First-principles data

1. TaVS5 (space group Pmn21): DFT (PBE) theoretical density 3.049 g/cm³, mean nearest-neighbour distance 2.197 angstrom, unit-cell parameter a 4.461 angstrom, unit-cell edge length b 6.738 angstrom, cell parameter along the c axis 14.21 angstrom, mean first-shell distance at the S site 2.339 angstrom
2. W2CoGa (space group Fm-3m, cubic): DFT (PBE) E_form 0.36 eV/atom
3. AlB2-type titanium diboride, -2% (11-20) biaxial strain: r2SCAN meta-GGA cell volume per atom 8.2 Å³/atom; vs experiment: unstrained TiB2 (P6/mmm): volume 8.55 Å³/atom (diffraction)
4. Nb4AsP3 (space group Cm, monoclinic): DFT-LDA shortest center-to-vertex distance in the P coordination polyhedron 2.503 angstrom, longest P bond length in the first coordination shell 2.538 angstrom
5. TaMoGe2Si2 (space group Amm2): MACE-MPA-0 (machine-learned potential) K0 182 GPa
6. Ti5CN4 (space group I4/m, tetragonal): DFT (PBEsol) (remark: doubtful: it includes the strain energy of another functional's geometry) E_form -1.75 eV/atom
7. CdSnO3 (space group R32), +3% biaxial strain in the (11-20) plane: DFT (PBE) me* 0.14 mₑ
8. Fe5B2Si (space group I4/mcm, tetragonal), uniaxial [001] strain of +0.75%: AM05 density of states N(E) averaged over approximately EF ± 0.4 eV 0.891 states/eV per atom, spin polarization near the Fermi level -42.09 %, maximum spin magnetic moment on a single atom 2.070 μ_B
9. MgZnHgTe3 (space group C2221): DFT (PBEsol) me* 0.08 mₑ
10. Cd5HgS6 (space group P3m1, trigonal): PET-OMat-S (machine-learned potential) cell volume per atom 26.3 Å³/atom
11. KCuH2O2 (space group C2, monoclinic): r2SCAN meta-GGA theoretical lowest direct bandgap 2.854 eV
12. BiRuO3 (space group R3c), +0.75% uniaxial strain along [0001]: DFT (PBE) density of states N(E) averaged over approximately EF ± 0.2 eV 0.708 states/eV per atom, E(ε) − E(0) 0.108 meV per atom, σ_uniaxial (tensile > 0) 0.626 GPa
13. CsCl-type titanium aluminide: DFT-LDA cell volume per atom 15.2 Å³/atom
14. ScInN2 (space group C2/m), -1% biaxial strain in the (001) plane: DFT (PBEsol) hole conductivity effective mass (directional harmonic mean) 0.538 mₑ, E(ε) − E(0) 2.984 meV per atom, mean in-plane normal stress in the tension-positive convention -3.897 GPa
15. HfPtSi (space group F-43m, cubic): DFT (PBE) average electronic part of the relative permittivity 15.17, directionally averaged long-wavelength refractive index 3.894, refractive index difference ne − no 0.000
16. SrCaZrTiO6 (space group I-4): rigid-ion Morse (force field) cell volume per atom 12.7 Å³/atom